Calculated properties

Calculations on tetragonal Cu3GaS4 in I-42m with DFT-HSE06 yield a largest atomic moment of 0.24 μB and a magnetisation of 0.12 T.
With DFT-r2SCAN, we obtain for monoclinic Fe3Pd4 in C2/m a largest atomic moment of 3.29 μB, a magnetisation of 1.26 T, a size of the spin polarisation at Fermi level of 55 % and a lead of parallel spins over the best other order of 20 meV per magnetic atom.
With r²SCAN+U, we obtain for orthorhombic CaMnSnO4 in Pmc2_1 a largest atomic moment of 4.21 μB, a magnetisation of 0.00 T and a lead of parallel spins over the best other order of -15 meV per magnetic atom.
With DFT-r2SCAN, we obtain for orthorhombic Pr3CuSi2 in Pnma (remark: 4f moments left out) a largest atomic moment of 0.21 μB, a magnetisation of 0.14 T, a size of the spin polarisation at Fermi level of 46 % and a lead of parallel spins over the best other order of 11 meV per magnetic atom.
Calculations on LaNiB3O7 in Cmme with DFT-r2SCAN yield a largest atomic moment of 1.63 μB, a magnetisation of 0.00 T and a lead of parallel spins over the best other order of -8 meV per magnetic atom.
With r²SCANh, we obtain for triclinic Zn3Ni36RhO40 in P-1 (remark: the magnetic order is undecided) a largest atomic moment of 1.66 μB and a magnetisation of 0.11 T.
With DFT-r2SCAN, we obtain for tetragonal BiCo2O6 in P4_2/mnm a largest atomic moment of 1.22 μB, a magnetisation of 0.35 T, a size of the spin polarisation at Fermi level of 6 % and a lead of parallel spins over the best other order of 28 meV per magnetic atom.
Calculations on tetragonal Bi31RuO32Se16 in P4mm with DFT-r2SCAN yield a largest atomic moment of 3.09 μB, a magnetisation of 0.00 T and a lead of parallel spins over the best other order of -6 meV per magnetic atom.
Calculations on orthorhombic ScFe6Al6 in Immm with DFT-r2SCAN yield a largest atomic moment of 2.20 μB, a magnetisation of 0.76 T, a size of the spin polarisation at Fermi level of 0.00 % and a lead of parallel spins over the best other order of 5 meV per magnetic atom.
Calculations on triclinic CuPt3(SO4)4 in P-1 with DFT-r2SCAN (remark: the magnetic order is undecided) yield a largest atomic moment of 0.67 μB, a magnetisation of 0.03 T and a lead of parallel spins over the best other order of -2 meV per magnetic atom.
Calculations on Mn2As3O6Cl in P2/c with r²SCAN+U+rVV10 yield a largest atomic moment of 4.16 μB, a magnetisation of 0.00 T and a lead of parallel spins over the best other order of -15 meV per magnetic atom.
With r²SCAN+rVV10, we obtain for Sc3S2 in R-3m a largest atomic moment of 0.23 μB, a magnetisation of 0.12 T, a size of the spin polarisation at Fermi level of 37 % and a lead of parallel spins over the best other order of 5 meV per magnetic atom.
With r²SCAN+U, we obtain for W10O29 in P2/m (remark: the magnetic order is undecided) a largest atomic moment of 0.08 μB, a magnetisation of 0.01 T and a size of the spin polarisation at Fermi level of 7 %.
With r²SCAN+U, we obtain for wolframite-type NiMoO4 in P2/c a largest atomic moment of 1.69 μB, a magnetisation of 0.00 T and a lead of parallel spins over the best other order of -10 meV per magnetic atom. When NiMoO4 (C2/m) is measured, the ordered moment is 1.45 μB (for Ni, 1.5 K, neutron powder diffraction).
With r²SCAN+U+rVV10, we obtain for cubic BaSrNiWO6 in F-43m a largest atomic moment of 1.72 μB, a magnetisation of 0.00 T and a lead of parallel spins over the best other order of -14 meV per magnetic atom.
Calculations on γ′-Ni3Al in Pm-3m with DFT-r2SCAN yield a largest atomic moment of 0.36 μB, a magnetisation of 0.24 T, a size of the spin polarisation at Fermi level of 60 % and a lead of parallel spins over the best other order of 27 meV per magnetic atom. Experiment gives it an ordered moment of 0.075 μB (cubic Cu3Au type (L1_2), for Ni, magnetisation) and a saturation moment per atom of 0.0575 μB (L12).